Task: estimate the DFT-LDA result for Cu₃CSe (space group Pmmm, No. 47).
Answer: calculated band gap 0.0 eV

Q: What does DFT (PBE) give for TaNbP2 (space group Cm)?
A: The calculated band gap is 0.0 eV.

Q: What does HSE06@PBE give for GeSi₅C₆ (space group P3m1, No. 156)?
A: The calculated band gap is 2.6 eV.

Q: What does DFT (PBEsol) give for zirconium molybdenum carbide (Zr₃MoC₄) (space group C2/m, No. 12) (uniaxially strained by +4.5% along [001], zero transverse strain)?
A: The calculated band gap is 0.0 eV.

Task: estimate the DFT (PBEsol) result for GeSi₇ (space group Cm, No. 8) (at the lattice parameters of SnSi₇).
Answer: calculated band gap 0.5 eV

Task: estimate the DFT (PBE) result for Ti2GeO (space group Cmmm) (on the lattice of Ti2SnO).
Answer: calculated band gap 0.0 eV

Q: What does DFT (PBEsol) give for yttrium indium aluminum nitride (YInAlN₃) (space group C2/m, No. 12) (at the lattice parameters of ScInAlN₃)?
A: The calculated band gap is 1.9 eV.

Task: estimate the LAK result for cobalt palladium silicide (Co₃PdSi₄) (space group R3, No. 146).
Answer: calculated band gap 0.0 eV

Q: What does PBE+U give for strontium magnesium cobalt oxide (Sr₃MgCoO₆) (space group R3̄c, No. 167) (spin-paired calculation)?
A: The calculated band gap is 0.0 eV.

Q: What does HSE06 hybrid DFT give for a sheet of CdZnF4?
A: The calculated band gap is 6.3 eV.

Q: What does mBJ give for Pb3HfTi2O9 (space group Cmmm)?
A: The calculated band gap is 2.8 eV.

Q: What does PBE0@PBE give for CsPbI3 (space group Amm2) (remark: doubtful: the k-mesh, or the interpolation on it, may be too coarse)?
A: The calculated band gap is 2.6 eV.

Task: estimate the DFT-LDA result for intermetallic SrPb (space group Cmcm, No. 63).
Answer: calculated band gap 0.0 eV

Task: estimate the DFT (PBE) result for zirconium molybdenum sulfide (ZrMoS₅) (space group I4mm, No. 107) (P = 6 GPa).
Answer: calculated band gap 0.0 eV

Q: What does HSEsol give for gallium aluminum arsenide (GaAlAs₂) (space group P3m1, No. 156) (under biaxial strain of -2.4% in the (0001) plane)?
A: The calculated band gap is 1.6 eV.

Q: What does HSE03 give for GeBiSbTe4 (space group R-3m) (+2% uniaxial strain along [1-100])?
A: The calculated band gap is 0.5 eV.
Measurements on unstrained GeBiSbTe4 (trigonal, R-3m) find a band gap of 0.2 eV.

Q: What does HSE06@PBE give for cadmium selenate (space group Cmcm, No. 63) (+2.25% [100] uniaxial strain)?
A: The calculated band gap is 3.5 eV.

Task: estimate the GW (G0W0@LDA) result for zinc-blende gallium(III) nitride (under biaxial strain of +3% in the (001) plane).
Answer: calculated band gap 2.6 eV
Measurements on unstrained GaN (zincblende, F-43m) find a band gap of 3.3 eV (low temperature).

Task: estimate the PBE+rVV10L+U result for Ag₅Cl₃Br₂ (space group Immm, No. 71).
Answer: calculated band gap 0.7 eV

Task: estimate the DFT (PBE) result for lead cadmium tin telluride (Pb₄CdSnTe₆) (space group P3̄m1, No. 164).
Answer: calculated band gap 0.5 eV

Q: What does DFT (PBEsol) give for Sr₂InSbO₆ (space group P4/mmm, No. 123) (at the lattice parameters of Ba₂InSbO₆)?
A: The calculated band gap is 0.0 eV.
When Sr2InSbO6 (P21/c) is measured, the optical gap is 4.0 eV (roughly, leaving aside a weak absorption at lower energies, at room temperature, by diffuse reflectance, on a powder).

Q: What does PBE0@PBE give for LiBiSeTe (space group Pmn2₁, No. 31) (+1% [001] uniaxial strain)?
A: The calculated band gap is 1.9 eV.

Q: What does B3LYP give for titanium orthosilicate (space group F4̄3m, No. 216)?
A: The calculated band gap is 5.9 eV.

Q: What does DFT-LDA give for yttrium gallium nitride (YGaN₂) (space group P4/mmm, No. 123)?
A: The calculated band gap is 0.0 eV.

Q: What does GLLB-SC give for BiBr3 (space group P6322) (-1.5% biaxial strain in the (0001) plane)?
A: The calculated band gap is 3.3 eV.

Q: What does PBE0@PBE give for InGa7Te3Se5 (space group P3m1)?
A: The calculated band gap is 1.5 eV.

Q: What does GFN1-xTB (tight binding) give for B₆N₅Sb (space group R32, No. 155)?
A: The calculated band gap is 0.8 eV.

Task: estimate the r2SCAN meta-GGA result for pyrite-type HAlO₂ (+1.6% [001] uniaxial strain).
Answer: calculated band gap 6.3 eV

Q: What does HSE06@PBE give for indium gallium aluminum nitride (In₂Ga₅AlN₈) (space group P3m1, No. 156)?
A: The calculated band gap is 1.6 eV.

Task: estimate the revTPSS result for CsCl-type indium monoselenide (space group Pm3̄m, No. 221).
Answer: calculated band gap 0.0 eV
Experimentally, InSe (layered) has a band gap of 1.29 eV (indirect).

Q: What does HSE06@PBE give for cubic BZO (+0.75% [001] uniaxial strain)?
A: The calculated band gap is 5.0 eV.
Measurements on unstrained BaZrO3 (Pm-3m) find a band gap of 5.1 eV (powder, UV-vis diffuse reflectance).

Task: estimate the PBE0 result for PbSiP₂ (space group R3m, No. 160) (P = 8 GPa).
Answer: calculated band gap 0.0 eV